First-principles data

With PBEsol, we obtain for CdPb₃Se₂Te₂ (R3m) a theoretical band gap of 0.47 eV.
Calculations on MoTaS₃Te (P3m1) (+1% biaxial strain in the (0001) plane) with HSE06+D3(BJ) yield a theoretical band gap of 0.00 eV.
With mTASK, we obtain for PbK₂SSe (P2₁/m) a theoretical band gap of 2.17 eV.
Calculations on PH4Br (P4/nmm) with HSE06+D3 yield a theoretical band gap of 5.30 eV.
With r2SCANh, we obtain for BaCaS2 (R-3m) a theoretical band gap of 3.09 eV.
With HISS, we obtain for Li₃BrICl (Cc) a theoretical band gap of 5.89 eV.
With HSE06, we obtain for Al₃GaAsSb₃ (R3m) (+3% uniaxial strain along [1-100]) a theoretical band gap of 0.64 eV.
Calculations on Bi₆Ca₄O₁₃ (Amm2) with DD-r2SCANH yield a theoretical band gap of 3.65 eV. As measured, it has a band gap of 2.82 eV (powder, diffuse reflectance).
Calculations on InPt₂Sc (P6₃/mmc) with LDA yield a theoretical band gap of 0.00 eV.
Calculations on GaIr₂Hf (I4/mmm) (-0.8% biaxial strain in the (001) plane) with HSE03+SOC yield a theoretical band gap of 0.00 eV.
With DD-RSH-CAM, we obtain for GaIn₃O₆ (R3) a theoretical band gap of 4.15 eV.
With PBEsol0, we obtain for Sb₂SeTe₂ (C2/m) a theoretical band gap of 0.88 eV. Measurements on Sb2SeTe2 (alloy, R-3m) find a band gap of 0.38 eV (4.2 K, infrared transmission).